First-principles data

compound & symmetry & method & remark & volume per atom [Å^3/atom] & observed \\
\hline
triclinic Ga$_{3}$Al$_{2}$InSb$_{3}$As$_{3}$ & P1, triclinic & PBEsol & - & 27 & - \\
monoclinic AuAg$_{2}$Sn$_{4}$ & C2/m, monoclinic & SevenNet-0 (machine-learned potential) & doubtful: it relaxed to a cell whose proportions differ from the given one's by over 8% & 24 & - \\
monoclinic Pt$_{5}$Al & C2/m, monoclinic & SevenNet-l3i5 (machine-learned potential) & - & 15 & - \\
LaPtInGa2 & P4/nmm & r2SCAN+D3(BJ) & - & 21 & - \\
LaBiO2Te & I4mm & HSE06 & - & 21 & - \\
cubic Hf$_{3}$SnO$_{8}$ & P$\bar{4}$3m, cubic & TM & - & 11 & - \\
cubic ScCo$_{4}$Au & F$\bar{4}$3m, cubic & PBEsol & - & 13 & - \\
ZnCdIn2Ga2Se4Te4 & C2 & r2SCAN & - & 30 & - \\
tetragonal Sr$_{4}$Se$_{3}$Te & I4/mmm, tetragonal & r2SCAN & - & 33 & - \\
orthorhombic K$_{2}$NaLiAg$_{4}$I$_{8}$ & P222, orthorhombic & PBEsol & - & 35 & - \\
monoclinic AuAlS$_{2}$ & P2/c, monoclinic & PET-MAD-S 1.6 (machine-learned potential) & - & 19 & - \\
monoclinic CaPb$_{2}$SnTeS$_{3}$ & Pm, monoclinic & HSE06 & - & 28 & - \\
rhombohedral gallium phosphide (GaP) & R$\bar{3}$m, rhombohedral & PBEsol & - & 20 & GaP (F-43m): volume = 20.24 Å³/atom (diffraction) \\
monoclinic Ru$_{4}$Pd$_{2}$Ni$_{2}$Si$_{7}$Ge & Cm, monoclinic & HSE06 & - & 13 & - \\
Pd3In2As & Cmc21 & SevenNet-l3i5 (machine-learned potential) & - & 19 & - \\
monoclinic Sn$_{4}$PtS$_{10}$ & C2/m, monoclinic & SevenNet-0+D3(BJ) (machine-learned potential) & - & 21 & - \\